DFT results

Calculations on a neutral missing Nb atom (v_{Nb}) in a sheet of NbSSe (36-atom supercell) with GGA-PBEsol (remark: doubtful) yield a work function of 5.8 eV. Calculations on the (100) surface of Co2ZrSi2 [I4/mmm] (7.4 Å film) with GGA-PBEsol yield a mean distance to the nearest neighbour of 2.327 Å, a distance between the film's outermost nuclei of 5.864 Å and a shortest distance between two atoms of 2.193 Å. With PET-OMat-S (machine-learned potential), we obtain for In2Ni [I4/mcm, tetragonal] an elastic constant C44 of 21.40 GPa, a Poisson's ratio (Hill average) of 0.335, a longitudinal speed of sound in a polycrystal of 3.192 km/s, a transverse speed of sound in a polycrystal of 1.588 km/s and an elastic Debye temperature of 198.7 K. With revPBE, we obtain for Sb on the Mo site (Sb_{Mo}) (site 2 of 2) in molybdenum mononitride [P63/mmc, hexagonal] (dopant: Sb, 25%) a density of states within about 0.4 eV of the Fermi level of 0.288 states/eV per atom. With GGA-PBEsol, we obtain for Sn on the In site (Sn_{In}) in CuAu-I ordered As2GaIn (dopant: Sn, 12.5%) a lattice constant a of 4.165 Å, a lattice constant c of 5.910 Å, a mean distance from the doped site to its 4 nearest neighbours of 2.635 Å and a change in volume per atom of 0.954 %. With GGA-PBE, we obtain for In5GaAs6 [Cm] a shortest distance between two atoms of 2.519 Å. Calculations on an ultrathin sheet of SSeSn [P21/m, monoclinic] (2-layer-thick film) with r2SCAN+D3(BJ) yield an electron affinity of 5.3 eV. With PET-OMAD-S (machine-learned potential), we obtain for AlAs4In4Sb [I-4, tetragonal] an elastic constant C44 of 33.51 GPa and a highest zone-centre vibration of the computed cell of 318.7 cm⁻¹. With r2SCAN meta-GGA, we obtain for O8Si2SnTi [P3m1, trigonal] (remark: doubtful: the cell and its end members may not have kept one structure) an energy of mixing from TiSi3O8 and TiSn3O8 in the P3m1 structure of 0.252 meV/atom. As measured, Al0.5In0.5N (alloy, wurtzite, P63mc) has an optical gap of 2.56 eV (film, sputtered on sapphire, degenerate n-type 10^20-10^21 cm-3, Burstein-Moss shifted). Calculations on AlInN2 [P3m1, trigonal] with AM05 yield a computed widest gap near the Fermi level of 1.023 eV and a computed gap between filled and empty levels of 1.023 eV. With GGA-PBEsol, we obtain for a neutral In interstitial (In_{i}) in indium monotelluride [Fm-3m, cubic] (32-atom supercell) a density of states within about 0.4 eV of the Fermi level of 0.443 states/eV per atom. With AM05, we obtain for AsB2Sb [P-4m2, tetragonal] a computed band gap of 0.8 eV. With GGA-PBEsol, we obtain for a neutral O vacancy (site 5 of 5) in SiO2 [C2] (36-atom cell, O-rich) a formation energy of 5.9 eV. When AgBr (Fm-3m) is measured, the band gap is 2.69 eV (4.2 K, optical absorption). Calculations on rock salt silver bromide with GGA-PBEsol yield a computed band gap of 0.5 eV. With GGA-PBE, we obtain for Br substituting for S (site 2 of 3) in a sheet of W2MoS3Se3 (1 in 9) an ionization potential of 3.9 eV. In experiments on bulk Al2O3 (θ, C2/m), the band gap is 7.4 eV. With GGA-PBE, we obtain for the (110) surface plane of theta-alumina (slab thickness = 5.7 Å) a computed band gap of 3.9 eV.